First-principles data

We ran SevenNet-l3i5 (machine-learned potential) on LaCoZn in P$\bar{6}$2m, No. 189 and found that its formation energy is -0.20 eV/atom.
When N incorporated on the O sublattice (4-fold site) in Y$_6$UO$_{12}$ in R$\bar{3}$, No. 148 (site fraction 1/24) is calculated with OFR2, the calculated gap between filled and empty levels is 1.073 eV.
When a neutral Ga vacancy (site 3 of 4) in Ga4Al2N5P in Cm (36-atom cell) is calculated with AM05, the largest spin moment on one atom is 0.326 μB.
We ran DFT (r2SCAN) on SrFeB in P4/nmm, No. 129 and found that its net magnetic moment is 0.35 μB/atom.
When Ge2Sb2SeTe4 (alloy, R-3m) is measured, the band gap is 0.59 eV (film, FTIR reflectance and ellipsometry). We ran DFT (r2SCAN) on the (010) surface of Ge2Sb2SeTe4 in Cm (5.9 Å film) and found that its calculated band gap is 0.98 eV.
We ran DFT (r2SCAN) on a neutral Si vacancy in SnGe6Si in R3m (32-atom cell) and found that its density of states within about 0.4 eV of the Fermi level is 0.133 states/eV per atom.
When S incorporated on the P sublattice in Y$_6$SbP$_2$Se$_3$ in P$\bar{1}$, No. 2 (site fraction 1/6) is calculated with hybrid DFT (HSE06) (remark: doubtful: it includes the strain energy of another functional's geometry), the substitution energy is -0.34 eV.
When a neutral H interstitial in Al$_3$As$_2$Sb in Pm, No. 6 (48-atom cell, μ$_i$ = μ$_i$(pure element)) is calculated with DFT (r2SCAN), the formation energy is 1.65 eV.
We ran r2SCAN+D3(BJ) on S incorporated on the N sublattice in Sr$_3$NBi in P6$_3$/mmc, No. 194 (site fraction 1/6) (remark: doubtful) and found that its substitution energy is -1.25 eV.
We ran DFT (r2SCAN) on CsNaTlBi in R3m, No. 160 and found that its volume is 41.4 Å³/atom.
When Ca incorporated on the Nb sublattice (site 2 of 2) in NbSe$_2$ in P6$_3$/mmc, No. 194 (site fraction 1/12) is calculated with MACE-MPA-0 (machine-learned potential) (remark: doubtful: it includes the strain energy of another functional's geometry), the substitution energy is 0.24 eV.
When SnGeIn4Se8 in R3m is calculated with hybrid DFT (HSE06), the density of states within about 0.4 eV of the Fermi level is 0.178 states/eV per atom.
We ran DFT (r2SCAN) on NbW$_2$ in Fd$\bar{3}$m, No. 227 and found that its density of states within about 0.4 eV of the Fermi level is 0.935 states/eV per atom.
We ran MACE-MPA-0 (machine-learned potential) on Mg$_8$Ni$_5$PdCu$_2$ in P2/m, No. 10 and found that its formation energy is -0.20 eV/atom.
We ran r2SCAN-L on L21 YCu$_2$In and found that its density of states within about 0.2 eV of the Fermi level is 0.354 states/eV per atom and its mean Fermi velocity is 6.834 10⁵ m/s.
When a neutral Si antisite on the Ge site (3-fold site) in Pt$_3$Pd$_3$Ge$_2$Si in P3, No. 143 (27 atoms/cell) is calculated with DFT (r2SCAN), the density of states within about 0.4 eV of the Fermi level is 0.190 states/eV per atom.
We ran DFT (PBEsol) on Ag incorporated on the Ni sublattice (4-fold site) in Ca$_2$Ni$_3$GaSi$_4$ in C222, No. 21 (site fraction 1/9) (remark: doubtful: it relaxed to a cell whose proportions differ from the given one's by over 8%) and found that its density of states within about 0.4 eV of the Fermi level is 0.362 states/eV per atom.
We ran DFT (r2SCAN) on Ge incorporated on the Al sublattice (site 6 of 8) in ordered AlAs$_{0.125}$Sb$_{0.875}$ in P3m1, No. 156 (site fraction 1/32) (remark: doubtful: the moment doesn't fit the electron count, so bands are partly filled on this k-mesh) and found that its net spin moment of the cell is 0.556 μB and its largest spin moment on one atom is 0.079 μB.
When a Ni$_3$Fe(0001) slab in P6$_3$/mmc, No. 194 (slab thickness = 8.0 Å) is calculated with SCAN+rVV10 (remark: doubtful: it includes the strain energy of another functional's geometry), the surface energy is 2.47 J/m2.
When Sc3PtC in Imma is calculated with hybrid DFT (HSE06), the density of states within about 0.4 eV of the Fermi level is 0.584 states/eV per atom.
When the neutral As self-interstitial in CaNi$_2$SiAs in I4mm, No. 107 (25 atoms/cell) is calculated with DFT (r2SCAN), the density of states within about 0.4 eV of the Fermi level is 0.436 states/eV per atom.
We ran DFT (r2SCAN) on a neutral C interstitial in YNi$_2$Ga in P6$_3$/mmc, No. 194 (32-atom cell, μ$_i$ = μ$_i$(pure element)) and found that its formation energy is 0.51 eV.
We ran hybrid DFT (HSE06) on a Sc$_3$AsTe$_3$(010) slab in P2$_1$/m, No. 11 (slab thickness = 9.9 Å) and found that its calculated smallest direct gap is 0.724 eV.
We ran r2SCAN+SOC on Ag incorporated on the Rh sublattice in RhAl$_5$ in I4/mcm, No. 140 (25% Ag-doped) and found that its density of states within about 0.4 eV of the Fermi level is 0.274 states/eV per atom.